With SevenNet-0 (machine-learned potential), we obtain for BaNi2Sb2 (I4/mmm, no. 139) an average volume per atom of 23.6 A^3/atom.
With r2SCAN meta-GGA, we obtain for Zr2CoGe2 (C2/m, no. 12) (pressurized to 15 GPa) an average volume per atom of 15.4 A^3/atom.
Calculations on YZnIn (C2/m, no. 12) with r2SCAN meta-GGA yield an average volume per atom of 22.6 A^3/atom.
In the lab, unstrained Pt7Cu (Fm-3m) shows a volume of 14.77 Å³/atom (diffraction). Calculations on Pt7Cu (Fm-3m, no. 225) ((001) plane strained biaxially by +3%) with PET-OMat-S (machine-learned potential) yield an average volume per atom of 15.4 A^3/atom.
With DFT (PBEsol), we obtain for HgAl2Po4 (I-4, no. 82) an average volume per atom of 34.4 A^3/atom.
Calculations on Pb3SeTe2 (Immm) with AM05 yield an average volume per atom of 32.6 A^3/atom.
With DFT (PBEsol), we obtain for Fe5PtPd3Ni (P4mm, no. 99) ((100) plane strained biaxially by -1%) an average volume per atom of 12.6 A^3/atom.
Calculations on Ta5Cr3 (P4/mmm, no. 123) with DFT (PBEsol) yield an average volume per atom of 15.2 A^3/atom.